## monoclinic nickel ruthenium sulfide NiRuS4 (P2_1/c), interstitial carbon
r2SCAN results
volume change on inserting one C atom: 13.6 Å³
change in total cell magnetisation on addition of one carbon atom: 0.00 Bohr magnetons

## hexagonal silver scandium oxide AgScO2 (P6_3/mmc), (10-10)-oriented surface
r2SCAN+rVV10 results
electron affinity (semilocal DFT): 3.23 eV
VBM depth below vacuum (semi-local functional): 5.78 eV

## monoclinic yttrium oxytungstate (P2/c)
r2SCAN results
mass per unit volume: 6.79 g cm⁻³
formation energy ΔE_cp relative to the most competing phases: -50 meV atom⁻¹
energy of cohesion: 7.02 eV atom⁻¹
experimental value: Y2WO6 (P21/m): density 6630 kg/m³

## rhombohedral manganese vanadium telluride MnVTe3 (R-3), (11-23)-oriented surface
r2SCAN+rVV10 results
specific surface energy: 0.47 J/m^2

## MnP-type IrSi (Pnma)
LDA results
heat of formation: -0.73 eV atom⁻¹
experimental value: formation enthalpy -128 kJ/mol (298 K)

## monoclinic lithium manganese(III) oxide (C2/m), start: r²SCAN
G₀W₀@r2SCAN results
G0W0 quasiparticle band gap (r2SCAN starting point): 3.32 eV
G0W0/r2SCAN lowest spin-allowed direct bandgap: 3.34 eV
CBM exchange splitting ΔE_ex (G₀W₀/r²SCAN): 0.00 eV
exchange splitting of the valence band maximum from G₀W₀ on top of r²SCAN: 0.00 eV

## cubic calcium molybdenum oxide Ca6MoO8 (Fm-3m)
r2SCAN+U+rVV10 results
heat of formation: -3.07 eV atom⁻¹

## RuTeSe (P213)
HSEsol results
heat of formation: -0.65 eV atom⁻¹

## tetragonal intermetallic Zr2Pt (I4/mcm), (211)-oriented surface
r2SCAN results
specific surface energy: 1.81 J/m^2

## tetragonal sodium gallium telluride NaGaTe2 (I4/mcm)
an optimally tuned hybrid (PBE-based) results
tuned SR EXX fraction: 31.2 %
spread of the WF selected for tuning: 2.96 Å²

## tetragonal silver magnesium tin selenide Ag2MgSnSe4 (I-42m), (001)-oriented surface
r2SCAN+rVV10 results
ionization potential: 5.40 eV

## ScRuSi (Pnma)
r2SCAN results
compression modulus: 162 GPa

## rhombohedral hafnium zirconium carbide HfZrC2 (R-3m), (10-14)-oriented surface
r2SCAN results
adsorption energy of the undissociated NH3 molecule with the r²SCAN meta-GGA: -0.84 eV

## monoclinic fergusonite lutetium niobate
HSE06 results
computed E_gap: 5.23 eV

## monoclinic strontium gallium arsenide Sr3Ga2As4 (C2/c)
r2SCAN results
shear modulus G: 28 GPa
E: 70 GPa

## tetragonal lithium nickel phosphide LiNi2P2 (I4/mmm), (102)-oriented surface, non-spin-polarized
r2SCAN results
E_vac − E_F: 4.25 eV

## pseudobrookite-type aluminum titanate
HSE06 results
computed smallest direct band-gap energy E_g,dir: 5.10 eV
mass per unit volume: 3.74 g cm⁻³
formation energy ΔE_cp relative to the most competing phases: 18 meV atom⁻¹
experimental value: density 3.62 g/cm³ (orthorhombic)

## orthorhombic intermetallic MoRh2 (Pnma), (103)-oriented surface
r2SCAN results
E_vac − E_F: 4.71 eV

## hexagonal intermetallic LaMgHg (P-62m)
r2SCAN+rVV10 results
atomic volume: 26.7 A^3/atom

## hexagonal hafnium gallium antimonide Hf6GaSb2 (P-62m)
PBEsol results
mass per unit volume: 12.40 g cm⁻³
formation energy ΔE_cp relative to the most competing phases: -12 meV atom⁻¹
N(E_F): 0.29 per eV per atom

## tetragonal lanthanum bismuth oxide La4Bi2O (P4/nmm)
r2SCAN+rVV10 results
atomic volume: 29.7 A^3/atom

## rhombohedral NaSbTe2 (R-3m)
G0W0 with spin-orbit coupling results
computed E_gap: 1.10 eV
experimental value: NaSbTe2 (alloy, Fm-3m): band gap 0.47 eV

## orthorhombic hafnium selenide HfSe5 (Cmcm), (010)-oriented surface
r2SCAN+rVV10 results
specific surface energy: 0.14 J/m^2

## tetragonal intermetallic Mn2AgZn9 (P4/mmm), (111)-oriented surface
r2SCAN results
specific surface energy: 1.16 J/m^2